DFT results

| crystal | symmetry | case | method | remark | result | experiment |
|---|---|---|---|---|---|---|
| rhombohedral TiHfCN | R3m, rhombohedral | - | PET-MAD-S 1.6 (machine-learned potential) | - | mean atomic volume 11.0 Å³/atom | - |
| Mn2STe | R-3m | -2.4% uniaxial strain along [0001] | PBEsol | - | average lateral strain 0.517 % | - |
| SnGe3 | P3m1 | - | GFN1-xTB (tight binding) | - | minimum optical phonon frequency ω_min at the Γ point (imaginary modes negative) 27.66 cm⁻¹ | - |
| SrRu2NbO6 | Fm-3m | - | PBEsol | - | heat of formation -1.20 eV per atom | - |
| monoclinic Ga4PSb2As | Pm, monoclinic | - | PBEsol | doubtful: the gap is so narrow that the bands may be crossed or inverted | calculated band gap 0.09 eV | - |
| InOBr | Pmmn | - | PBE+D2 | - | mean atomic volume 21.3 Å³/atom | - |
| Sc3NiO6 | Cmc21 | - | r2SCAN | - | largest single-site spin moment (m_max) 1.880 μB | - |
| trigonal Al3P2As | P3m1, trigonal | - | PET-OMAD-S (machine-learned potential) | - | GH 39.05 GPa; modulus of elasticity (Hill average) 100.4 GPa; elastic stiffness coefficient c11 135.5 GPa; elastic stiffness coefficient c12 58.17 GPa; elastic stiffness coefficient c13 40.54 GPa; elastic stiffness coefficient c33 154.2 GPa | - |
| orthorhombic In3GaPAs3 | Pmm2, orthorhombic | - | PBEsol | - | unit cell dimension a 4.190 Å; b lattice parameter 4.194 Å; unit-cell parameter c 11.89 Å; volumetric mass density 5.324 g/cm^3; avg. NN distance rNN 2.545 Å; shortest bond length from Ga to its first coordination sphere 2.489 Å | - |
| orthorhombic HfZrO4 | Pmmn, orthorhombic | +1% strain applied along the [100] axis | GW (G0W0 from PBE) | - | calculated minimum direct energy gap 5.852 eV | - |
| trigonal PbSnNSb | P3m1, trigonal | - | LAK | - | mean density of states in a window of roughly ±0.2 eV centred on EF 0.284 states/eV per atom; mean carrier speed at the Fermi energy 11.16 10⁵ m/s | - |
| 4H-ZnS | - | under biaxial strain of +1.6% in the (0001) plane | PBEsol | - | minimum optical phonon frequency ω_min at the Γ point (imaginary modes negative) 52.57 cm⁻¹ | - |
| monoclinic GaAlN2 | Cm, monoclinic | under biaxial strain of -3.6% in the (100) plane | PBE | - | distance from N to its farthest first-shell neighbor 1.955 Å; out-of-plane strain normal to (100) 1.734 % | - |
| TaNb2Te6 | - | isolated sheet | PBE | - | mean density of states in a window of roughly ±0.2 eV centred on EF 0.671 states/eV per atom | - |
| Tb4Ni13C4 | Cmmm | - | PBE | - | heat of formation -0.34 eV per atom | - |
| orthorhombic In2AlN3 | Cmc2_1, orthorhombic | ε_biax = +2.25% in the (100) plane, all other strains zero | PBEsol+D3 | - | calculated minimum direct energy gap 0.469 eV | - |
| Hf4Nb | P-3m1 | at 1.5 GPa | PBE | - | calculated band gap 0.00 eV | - |
| GeSiO4 | P-421m | +1% uniaxial strain along [001] | LAK | - | calculated band gap 4.03 eV | - |
| monoclinic Ru2GeSi | P2_1, monoclinic | -0.75% strain applied along the [010] axis | LDA | - | calculated band gap 0.16 eV | unstrained RuSi0.5Ge0.5 (alloy, P213): band gap 0.2 eV (electrical transport) |
| monoclinic Nb2TiTaO8 | Cm, monoclinic | fixed Nb2TiVO8 cell | LDA | - | mean density of states in a window of roughly ±0.4 eV centred on EF 0.265 states/eV per atom | - |
| monoclinic AlBNSb | Cm, monoclinic | - | LAK | - | mean density of states in a window of roughly ±0.2 eV centred on EF 0.189 states/eV per atom | - |
| pyrite-type SnO2 | - | - | PBE | - | mean atomic volume 11.4 Å³/atom | SnO2 (P42/mnm): volume 11.92 Å³/atom (diffraction) |
| cubic Ti3SiC4 | P-43m, cubic | - | PBEsol | - | heat of formation -0.05 eV per atom | - |
| Sn2GeSi5 | R3m | +1% biaxial strain in the (100) plane | GFN1-xTB (tight binding) | - | mean atomic volume 24.8 Å³/atom | - |